First-principles data

Crystal & Space group & Case & lab value & Theory & Remark & Result \\
\hline
PdPtTe2 & Pmmm & +1.5% uniaxial strain along [001] & - & SCAN & - & density of states within about 0.2 eV of the Fermi level 0.201 states/eV per atom; mean Fermi velocity 4.879 10⁵ m/s \\
hcp Al & No. 194 & (0001) plane strained biaxially by +1% & - & r2SCAN & - & density of states within about 0.2 eV of the Fermi level 0.387 states/eV per atom; mean Fermi velocity 15.32 10⁵ m/s \\
cubic VCr & No. 221 & - & - & PBEsol & - & density of states within about 0.2 eV of the Fermi level 0.837 states/eV per atom; mean Fermi velocity 5.004 10⁵ m/s; shear modulus (Hill average) 59.96 GPa; Young's modulus (Hill average) 166.1 GPa; elastic constant C11 409.2 GPa; elastic constant C12 156.9 GPa \\
monoclinic NiPd3Ge4 & No. 6 & (001) plane strained biaxially by -1.2% & - & PBE & - & density of states within about 0.2 eV of the Fermi level 0.297 states/eV per atom; energy relative to the unstrained cell 2.492 meV/atom; mean in-plane stress, positive in tension -1.998 GPa \\
monoclinic Co2PtNi & No. 12 & (001) plane strained biaxially by +1.2% & - & SCAN & - & density of states within about 0.2 eV of the Fermi level 0.820 states/eV per atom; mean Fermi velocity 3.700 10⁵ m/s; spin polarisation near the Fermi level -59.35 %; largest spin moment on one atom 2.023 μB \\
cubic FeAl & No. 221 & (001) plane strained biaxially by -1.2% & unstrained FeAl (Pm-3m): ordered moment = 0 μB (for Fe) & PBE & - & density of states within about 0.2 eV of the Fermi level 1.100 states/eV per atom; mean Fermi velocity 3.082 10⁵ m/s; spin polarisation near the Fermi level -74.82 %; largest spin moment on one atom 0.744 μB; energy relative to the unstrained cell 2.949 meV/atom; mean in-plane stress, positive in tension -3.151 GPa \\
orthorhombic ordered Hf0.5Zr0.5WMo & No. 44 & at 9 GPa & - & PBEsol & - & density of states within about 0.2 eV of the Fermi level 0.468 states/eV per atom \\
dhcp Co & No. 194 & - & Co (phase not stated): ordered moment = 1.71 μB (for Co, spin moment, 3d plus 4s, neutron diffraction) & PBE & - & density of states within about 0.2 eV of the Fermi level 0.884 states/eV per atom; mean Fermi velocity 3.269 10⁵ m/s; spin polarisation near the Fermi level -64.73 %; largest spin moment on one atom 1.673 μB \\
trigonal GaNbTe2 & No. 164 & - & - & optB86b-vdW & - & density of states within about 0.2 eV of the Fermi level 0.357 states/eV per atom; mean Fermi velocity 3.595 10⁵ m/s \\
NbWSe4 & - & 2D sheet & - & PBE & - & density of states within about 0.2 eV of the Fermi level 0.583 states/eV per atom \\
hexagonal Zr4Al3 & No. 191 & (0001) plane strained biaxially by -2.4% & - & r2SCAN & - & density of states within about 0.2 eV of the Fermi level 0.497 states/eV per atom; energy relative to the unstrained cell 18.13 meV/atom; mean in-plane stress, positive in tension -6.225 GPa \\
monoclinic Ru3Mo5 & No. 12 & - & - & LDA & - & density of states within about 0.2 eV of the Fermi level 1.019 states/eV per atom \\
rhombohedral Sc4IrPtGa2 & No. 166 & (0001) plane strained biaxially by -0.8% & - & PBEsol & - & density of states within about 0.2 eV of the Fermi level 0.491 states/eV per atom; energy relative to the unstrained cell 1.806 meV/atom; mean in-plane stress, positive in tension -1.879 GPa \\
Co3BN3 & P4/mmm & - & - & PBEsol & not the ground state & density of states within about 0.2 eV of the Fermi level 0.721 states/eV per atom; spin polarisation near the Fermi level 2.18 %; largest spin moment on one atom 0.677 μB \\
O3-NaVS2 & R-3m & - & - & LDA & - & density of states within about 0.2 eV of the Fermi level 1.096 states/eV per atom; mean Fermi velocity 0.814 10⁵ m/s; spin polarisation near the Fermi level 96.50 %; largest spin moment on one atom 1.769 μB \\
monoclinic ordered NiSi0.25Ge0.75 & No. 6 & +2% equibiaxial strain in (001), other strain components zero & - & LDA & - & density of states within about 0.2 eV of the Fermi level 0.328 states/eV per atom \\
monoclinic SbNiSe3 & No. 12 & at 4.5 GPa & - & rVV10 & - & density of states within about 0.2 eV of the Fermi level 0.580 states/eV per atom \\
Cr2Ga & I4/mmm & on the lattice of Cr2Al & - & LAK & - & density of states within about 0.2 eV of the Fermi level 0.719 states/eV per atom; mean Fermi velocity 3.282 10⁵ m/s \\
orthorhombic CrCoB2 & No. 31 & - & - & RPBE & - & density of states within about 0.2 eV of the Fermi level 0.852 states/eV per atom \\
tetragonal PbH2 & No. 136 & at 16 GPa & - & PBE+D3(BJ) & - & density of states within about 0.2 eV of the Fermi level 0.131 states/eV per atom \\
trigonal NbWS3Se & No. 156 & (0001) plane strained biaxially by -2.4% & - & rev-vdW-DF2 & doubtful: the average over energy may be far from the value at the Fermi level itself, and can even change the other way & density of states within about 0.2 eV of the Fermi level 0.437 states/eV per atom \\
tetragonal CoAgAl2 & No. 123 & using the CoCuAl2 cell parameters & - & PBEsol & - & density of states within about 0.2 eV of the Fermi level 0.414 states/eV per atom; mean Fermi velocity 5.498 10⁵ m/s; spin polarisation near the Fermi level -16.67 %; largest spin moment on one atom 0.416 μB \\
Zr3Co3Ge2Si & P-6 & - & - & PBEsol & - & density of states within about 0.2 eV of the Fermi level 0.708 states/eV per atom; spin polarisation near the Fermi level 5.05 %; largest spin moment on one atom 0.172 μB \\
TiPbPBr & - & 2D sheet & - & PBEsol & - & density of states within about 0.2 eV of the Fermi level 0.762 states/eV per atom; spin polarisation near the Fermi level 22.58 %; largest spin moment on one atom 0.279 μB \\